Simulation summary

Q: What does GGA-PBEsol give for the ε-hafnium(II) hydride (100) surface (5.2 Å film)?
A: The slab thickness d between the centres of the outermost atoms is 3.524 angstrom and the shortest interatomic distance is 1.885 angstrom.

Q: What does GGA-PBEsol give for the point defect O_P (site 2 of 3) in monoclinic Ti6CP5 (space group P2/m) (10% O)?
A: The average DOS within approximately ±0.4 eV of the Fermi level is 0.568 states/eV per atom.

Q: What does r²SCAN give for the orthorhombic hafnium vanadium silicide HfVSi4 (010) surface (space group Amm2) (3.6 Å film)?
A: The surface energy per unit area is 2.0 J/m2.

Q: What does r²SCAN give for the point defect V_Ta^{×} in trigonal tantalum niobium nitride TaNbN (space group P31m) (27-atom cell)?
A: The average outward movement of the atoms coordinating the defect site is 0.052 angstrom and the largest displacement magnitude among host-lattice atoms is 0.158 angstrom.

Q: What does GGA-PBEsol give for the point defect Nb_Mo^{×} in trigonal titanium niobium molybdenum nitride TiNb2MoN4 (space group P-3m1) (32-atom cell)?
A: The average outward movement of the atoms coordinating the defect site is 0.014 angstrom and the largest displacement magnitude among host-lattice atoms is 0.015 angstrom.

Task: estimate the GGA-PBE result for the trigonal GeSi3C3Sn (11-20) surface (space group P3m1) (8.5 Å film).
Answer: surface energy per unit area 0.9 J/m2

Q: What does GGA-PBEsol give for the FeB-type manganese monoboride (001) surface (space group Pnma) (4.1 Å film) (remark: doubtful)?
A: The surface energy per unit area is 3.5 J/m2.

Task: estimate the r²SCAN result for the point defect Au_Mg in spinel MgRh2O4 (space group Fd-3m) (1 in 8).
Answer: substitutional energy 6.6 eV

Q: What does revPBE give for the point defect Pb_Y in orthorhombic yttrium scandium nitride YSc2N3 (space group Pmmm) (1 in 4) (remark: doubtful: it includes the strain energy of another functional's geometry)?
A: The substitutional energy is 6.2 eV.

Task: estimate the rev-vdW-DF2 result for the point defect V_Mg^{×} (site 3 of 3) in tetragonal magnesium lead oxide MgPbO2 (space group P4mm) (24-atom cell, from the pure elements).
Answer: E_f 7.1 eV

Q: What does HSE06@PBE give for the orthorhombic ordered Sn0.5Si0.5O2 (010) surface (space group Cmmm) (12.8 Å film)?
A: The VBM depth below vacuum is 8.6 eV.

Q: What does PET-OMat-S (machine-learned potential) give for the point defect Sc_Co^{×} (6-fold site) in cubic scandium cobalt germanide Sc4Co7Ge6 (space group Im-3m) (34-atom cell, from the pure elements)?
A: The E_f is 1.0 eV.

Task: estimate the GGA-PBE result for orthorhombic ZnCdSSe (space group I212121).
Answer: theoretical density 4.867 g cm⁻³, avg. NN distance rNN 2.455 angstrom, lattice parameter a 5.840 angstrom, unit cell dimension b 5.851 angstrom, lattice parameter c 11.53 angstrom and average distance d_avg from Cd to the 4 nearest atoms 2.622 angstrom

Q: What does r2SCAN+D3(BJ) give for a two-dimensional (2D) nanosheet of monoclinic In4TeSeS2 (space group Cm) (2 layers)?
A: The calculated smallest direct gap is 1.567 eV.

Q: What does SevenNet-l3i5 (machine-learned potential) give for the point defect Ni_Pt in orthorhombic hafnium platinum silicide HfPtSi (space group Pnma) (1 in 8)?
A: The substitutional energy is 0.7 eV.

Q: What does GGA-PBEsol give for GeSi4C (space group P3m1)?
A: The formation enthalpy is 0.4 eV/atom.

Q: What does optB88-vdW give for CaMg4Y (space group F-43m)?
A: The average DOS within approximately ±0.4 eV of the Fermi level is 0.799 states/eV per atom.

Task: estimate the DFT-LDA result for antifluorite dimagnesium silicide.
Answer: longitudinal wave velocity of the polycrystalline aggregate 7.749 km s⁻¹, transverse sound velocity vt of the polycrystalline aggregate 4.913 km s⁻¹ and ΘD (elastic) 585.0 K
When Mg2Si (Fm-3m) is measured, the Debye temperature is 570 K (from elastic constants, resonant ultrasound).

Task: estimate the r²SCAN result for a two-dimensional (2D) nanosheet of ordered CdBr1.5Cl0.5.
Answer: CBM depth below vacuum 3.7 eV

Q: What does GGA-PBEsol give for monoclinic Sn6Ge8Si3C3 (space group Pm)?
A: The ΔE_mix vs. R3m Sn3Ge4Si3 and R3m Sn3Ge4C3 is 39.99 meV atom⁻¹.

Task: estimate the GGA-PBEsol result for the (11-20) surface of MgY2C2 (space group P-6m2) (5.6 Å film).
Answer: average DOS within approximately ±0.2 eV of the Fermi level 0.548 states/eV per atom

Q: What does GGA-PBE give for tetragonal iridium palladium nickel germanide IrPd2NiGe2 (space group P-4m2)?
A: The average DOS within approximately ±0.2 eV of the Fermi level is 0.386 states/eV per atom.

Q: What does SevenNet-0+D3(BJ) (machine-learned potential) give for tetragonal potassium nickel oxide K2NiO2 (space group I4/mmm)?
A: The single-crystal elastic constant C44 is 8.62 GPa, the Poisson's ratio νH in the Hill approximation is 0.300, the longitudinal wave velocity of the polycrystalline aggregate is 4.067 km s⁻¹, the transverse sound velocity vt of the polycrystalline aggregate is 2.173 km s⁻¹ and the ΘD (elastic) is 267.5 K.

Task: estimate the B3LYP result for a neutral Ga vacancy (site 2 of 5) in InGa5N6 (space group P1) (24-atom cell).
Answer: total spin magnetic moment of the cell 3 Bohr magnetons and maximum local spin moment 0.544 Bohr magnetons

Q: What does PET-OMAD-S (machine-learned potential) give for rock-salt lead(II) telluride?
A: The mean atomic volume is 33 A^3/atom.
Measurements on it find a volume of 33.90 Å³/atom (diffraction).

Task: estimate the GGA-PBE result for the point defect V_Ag^{×} (site 2 of 2) in monoclinic strontium silver cadmium oxide SrAg4CdO4 (space group C2) (30-atom cell, from the pure elements).
Answer: E_f 0.8 eV

Q: What does PBE0@PBE give for the monoclinic digallium triselenide (010) surface (17.5 Å film)?
A: The calculated band-gap energy is 2.9 eV.
Experimentally, bulk Ga2Se3 (β, Cc) has a band gap of 1.98 eV (300 K, electrical).

Q: What does DFT-LDA give for the (0001) surface of alpha-Ga2O3 (space group R-3c) (11.2 Å film)?
A: The CBM depth below vacuum is 4.4 eV.
When Ga2O3 (C2/m) is measured, the electron affinity is 4 eV.

Task: estimate the PET-OMat-S (machine-learned potential) result for orthorhombic zirconium nickel silicide ZrNiSi2 (space group Pmn21) (remark: without LO-TO splitting).
Answer: highest Γ-point phonon frequency 404 1/cm

Task: estimate the GGA-PBEsol result for a (11-20) slab of Cd2PCl (about 9 Å thick (on the ordered crystal's own axes)).
Answer: CBM depth below vacuum 4.5 eV

Q: What does HSE06@PBE give for trigonal ordered GaTe0.5Se0.5 (space group P3m1)?
A: The calculated band-gap energy is 0.8 eV.
As measured, GaTe0.5Se0.5 (alloy, monoclinic, C2/m) has a band gap of 1.8 eV (nanostructure, photoluminescence).

Q: What does GGA-PBE give for Al substituting for In in LuAu2In (space group Fm-3m) (12.5% Al)?
A: The average DOS within approximately ±0.4 eV of the Fermi level is 0.368 states/eV per atom.